{"compound": "hexagonal K3Sb (potassium antimonide)", "space_group": "P63/mmc", "system": "+2% (0001) biaxial strain", "method": "SevenNet-l3i5 (machine-learned potential)", "lowest optical phonon at the zone centre (negative if imaginary) [cm⁻¹]": 29.82}
{"compound": "2H-aluminum nitride", "system": "ε_[11-20] = +0.75%, uniaxial", "method": "GGA-PBE", "energy relative to the unstrained cell [meV/atom]": 0.567, "uniaxial stress, positive in tension [GPa]": 2.316}
{"compound": "SnGeSSe", "system": "sheet, +2% uniaxial strain along a shortest lattice vector, other dimensions held", "method": "HSE06@PBE", "electron affinity [eV]": 3.44}
{"compound": "AgAlSSe", "space_group": "R3m", "system": "+3% biaxial strain in the (0001) plane", "method": "revPBE+D3(BJ)", "energy relative to the unstrained cell [meV/atom]": 7.982, "mean in-plane stress, positive in tension [GPa]": 1.998}
{"compound": "hexagonal Co6MoTi", "space_group": "P-6m2", "system": "(0001) plane strained biaxially by +2.4%, remaining dimensions unchanged", "method": "MACE-MPA-0 (machine-learned potential)", "energy relative to the unstrained cell [meV/atom]": 19.21, "mean in-plane stress, positive in tension [GPa]": 10.52}
{"compound": "trigonal NaK2Cl3", "space_group": "P3m1", "system": "ordering with P3m1 symmetry, 33% of pairs unlike", "method": "SevenNet-l3i5 (machine-learned potential)", "volume [Å³/atom]": 29.1}
{"compound": "monoclinic ordered In0.25Al0.75As", "space_group": "Pm", "method": "B3LYP", "calculated smallest direct gap [eV]": 2.227}
{"compound": "rhombohedral B2NP", "space_group": "R3m", "method": "GGA-PBE", "remark": "without LO-TO splitting", "top optical phonon [cm-1]": 970}
{"compound": "orthorhombic HgMg2Te3", "space_group": "Imm2", "method": "GGA-PBE", "calculated band gap [eV]": 1.11}
{"compound": "wurtzite GaAs", "space_group": "P63mc", "method": "PET-OMAD-S (machine-learned potential)", "elastic constant C44 [GPa]": 30.46, "Poisson's ratio (Hill average)": 0.262, "Vickers hardness (empirical estimate) [GPa]": 5.546, "longitudinal speed of sound in a polycrystal [km/s]": 4.643, "transverse speed of sound in a polycrystal [km/s]": 2.636, "elastic Debye temperature [K]": 308.1, "lab value": "GaAs (F-43m): Knoop hardness 7.5 GPa, longitudinal speed of sound 5.15 km/s (acoustic velocity for backward Brillouin scattering), transverse speed of sound 3.35 km/s (single crystal, 300 K, piezoelectrically active shear mode), Debye temperature 344 K (0 K); GaAs (sphalerite, F-43m): Poisson's ratio 0.29"}
{"compound": "rhombohedral CdPbSe2", "space_group": "R3m", "method": "revPBE", "energy of formation [eV/atom]": -0.49}
{"compound": "trigonal ordered MoS0.5Se1.5", "space_group": "P3m1", "method": "optB88-vdW", "volume [Å³/atom]": 20.8}
{"compound": "tetragonal InSc2YN4", "space_group": "I-4m2", "system": "+1% (001) biaxial strain", "method": "PET-OMAD-S+D3(BJ) (machine-learned potential)", "volume [Å³/atom]": 12.2}
{"compound": "ordered InSe0.5S0.5", "system": "ultrathin sheet", "method": "HSE", "calculated band gap [eV]": 2.72}
{"compound": "hexagonal CaPbO2", "space_group": "P-6m2", "method": "GGA-PBEsol", "elastic constant C13 [GPa]": 56.49, "elastic constant C33 [GPa]": 247.9, "elastic constant C44 [GPa]": 31.80}
{"compound": "MoSeTe", "space_group": "P-6m2", "method": "HSE06@PBE", "calculated band gap [eV]": 1.14}
{"compound": "tetragonal NbTaK2O6", "space_group": "P4mm", "system": "ε_[100] = +0.75%, uniaxial", "method": "GGA-PBE", "remark": "doubtful", "mean electron mass [m_e]": 0.42}
{"compound": "cubic PtMg", "space_group": "P213", "method": "GGA-PBE", "volume [Å³/atom]": 16.5}
{"compound": "hexagonal SiO2 (silica)", "space_group": "P6222", "system": "-1.2% (0001) biaxial strain", "method": "non-SCC DFTB (tight binding)", "volume [Å³/atom]": 12.9, "lab value": "unstrained SiO2 (P6222): volume 13.23 Å³/atom (diffraction)"}
{"compound": "cubic SnTiPb2O6", "space_group": "Fm-3m", "system": "ε_[110] = +1%, uniaxial", "method": "GGA-PBE", "volume [Å³/atom]": 13.3}
{"compound": "Na3As-type sodium antimonide", "method": "r²SCAN", "hole mass (harmonic mean over directions) [m_e]": 0.348}
{"compound": "tetragonal ordered Zr0.5Hf0.5Se2", "space_group": "P-4m2", "method": "MACE-MPA-0 (machine-learned potential)", "volume [Å³/atom]": 24.2}
{"compound": "PdCo2Ni", "space_group": "P21/m", "system": "+1% biaxial strain in the (100) plane", "method": "EAM (force field)", "energy relative to the unstrained cell [meV/atom]": 1.895, "mean in-plane stress, positive in tension [GPa]": 2.479}
{"compound": "tetragonal Pb3ZnO4", "space_group": "P4mm", "system": "ε_[100] = +0.5%, uniaxial", "method": "revPBE+D3(BJ)", "volume [Å³/atom]": 18.0}